At the PET-MAD-S 1.6 (machine-learned potential) level, TaVO5 [P2/m] (+3% biaxial strain in the (001) plane, other dimensions held) (remark: doubtful: it relaxed to a cell whose proportions differ from the given one's by over 8%) shows an elastic strain energy of 6.436 meV atom⁻¹ and an avg. in-plane stress (+ = tension) of 2.160 GPa.
At the PET-OMat-S (machine-learned potential) level, the tantalum tungsten silicide TaW3Si8 [Immm] (remark: without LO-TO splitting) shows a maximum zone-center phonon frequency (no LO-TO splitting) of 411 cm^-1.
At the PBE+U level, the lithium manganese oxide Li6Mn2O7 [C2/m] shows a unit-cell edge length a of 9.746 Å, a length of lattice vector b of 5.769 Å, a c lattice constant of 5.027 Å and a lattice angle β of the conventional cell of 111.4 °.
At the PBEsol level, NbAs2O6 [Pbca] shows a mean atomic volume of 13.3 Å³ per atom.
At the PBE level, the magnesium indium silicide MgIn2Si2 [P4mm] shows a calculated E_g of 0.00 eV.
At the LDA level, Li4Co3NiO8 [R-3m] shows an electronic DOS in a window of about ±0.4 eV centered on the Fermi energy of 0.245 states/eV per atom, a spin polarisation in the vicinity of the Fermi level of 49.38 % and a largest atomic spin magnetic moment of 0.782 Bohr magnetons.
As measured, HfO4Si (I41/amd) has a volume of 10.73 Å³/atom (diffraction). At the SevenNet-l3i5+D3(BJ) (machine-learned potential) level, HfO4Si [P2] shows a mean atomic volume of 16.8 Å³ per atom.
At the r²SCAN level, the cobalt nickel silicide CoNi4Si10 [I4/m] (2.5 GPa) shows a volumetric change of -1.389 %.
According to r²SCAN, CHfN3Zr3 [Amm2] has an electronic DOS in a window of about ±0.2 eV centered on the Fermi energy of 0.258 states/eV per atom.
According to PBE, CoO6P2 [P42/mnm] has a formation energy of -1.35 eV atom⁻¹.
At the PBEsol level, CdHgAsBr [R3m] shows a mean atomic volume of 30.8 Å³ per atom.
At the PBE level, the sodium nickel oxide Na2NiO2 [Cmc21] (remark: without LO-TO splitting) shows a maximum zone-center phonon frequency (no LO-TO splitting) of 567 cm^-1.
According to PBE, HfSb [Pm-3m] (remark: without LO-TO splitting) has a maximum zone-center phonon frequency (no LO-TO splitting) of 126 cm^-1.
According to AM05, ordered Hg0.5Zn0.5Te [R3m] (remark: without LO-TO splitting) has a maximum zone-center phonon frequency (no LO-TO splitting) of 190 cm^-1.
At the HSE06@PBE level, Al3As4In2P [Cm] shows a calculated E_g of 1.75 eV.
According to PET-MAD-S 1.6 (machine-learned potential), Mg3SeTe2 [Imm2] (uniaxial strain ∥ [100]: -1.5%) has a mean atomic volume of 30.9 Å³ per atom.
At the PBEsol level, K2BiCPO7 [P21/m] (+3% uniaxial strain along [100]) shows a mean atomic volume of 17.2 Å³ per atom.
According to PBEsol, the potassium tantalum niobium oxide K2TaNbO6 [P4/mmm] has a unit-cell edge length a of 3.980 Å, a c lattice constant of 7.960 Å, a theoretical density of 5.901 g/cm³ and an average nearest-neighbor distance of 2.153 Å.
At the Stillinger-Weber (force field) level, HgS2Se2Zn3 [P3m1] shows a Hill shear modulus of 29.67 GPa, an E_Hill of 78.40 GPa, a second-order elastic constant C11 of 111.0 GPa, a second-order elastic constant C12 of 53.96 GPa, a second-order elastic constant C13 of 50.94 GPa and a second-order elastic constant C33 of 124.6 GPa.
Measurements on Cu (Fm-3m) find a = 3.615 Å (fcc). At the PBE level, Cu [Fm-3m] shows an average nearest-neighbor distance of 2.569 Å, a unit-cell edge length a of 3.634 Å and an avg. NN distance at the Cu site (12 neighbors) of 2.569 Å.
At the SevenNet-0 (machine-learned potential) level, GePd6Si2 [P-6] shows a formation energy of -0.64 eV atom⁻¹.
According to r²SCAN, InSe [I4/mcm] (on the lattice of InTe) has an average nearest-neighbor distance of 2.894 Å and an avg. NN distance at the Se site (2 neighbors) of 2.657 Å.
At the PBEsol level, ordered Mg0.2Cd0.8Ag [P4/mmm] (-2% (110) biaxial strain) shows an electronic DOS in a window of about ±0.2 eV centered on the Fermi energy of 0.243 states/eV per atom, an elastic strain energy of 8.895 meV atom⁻¹ and an avg. in-plane stress (+ = tension) of -4.060 GPa.
At the BLYP level, As2F12LiNa [R-3m] (remark: doubtful) shows a hole effective mass m_h* harmonically averaged over directions of 4.890 mₑ.
As measured, unstrained Mn3GaN (Pm-3m) has a volume of 11.85 Å³/atom (diffraction). According to PBEsol, the manganese gallium nitride Mn3GaN [P4/mmm] (+1.5% (001) biaxial strain) (remark: not the ground state) has a mean atomic volume of 10.7 Å³ per atom.
At the PBE+D3(BJ) level, Al2NP [R-3m] shows an electronic DOS in a window of about ±0.2 eV centered on the Fermi energy of 0.204 states/eV per atom and an average electron speed at the Fermi level of 8.297 10⁵ m/s.
According to PBEsol, CdPb4S4Se [Cm] has a formation energy of -0.53 eV atom⁻¹.
Experiment gives LaScO3 (Pnma) at ambient pressure a volume of 13.31 Å³/atom (diffraction). According to PBEsol, LaScO3 [P3m1] (at 12 GPa) has a mean atomic volume of 12.5 Å³ per atom.
According to WC, BrCsF6 [R-3] (uniaxial strain ∥ [0001]: -2.25%) has a calculated E_g (direct) of 4.035 eV.
According to PET-OMAD-S (machine-learned potential), S2SeSn2Te [P3m1] (remark: doubtful: it includes the strain energy of another functional's geometry) has a formation energy of -0.10 eV atom⁻¹.
At the PBEsol level, ordered W0.5Mo0.5N [Pmma] (remark: doubtful: the cells may differ in a second way, such as a distortion that only some of them made, so their differences needn't come from the stated change) shows an electronic DOS in a window of about ±0.4 eV centered on the Fermi energy of 0.430 states/eV per atom.
At the PBEsol level, SnSiO4 [Cc] (remark: doubtful: it includes the strain energy of another functional's geometry) shows a formation energy of -1.98 eV atom⁻¹.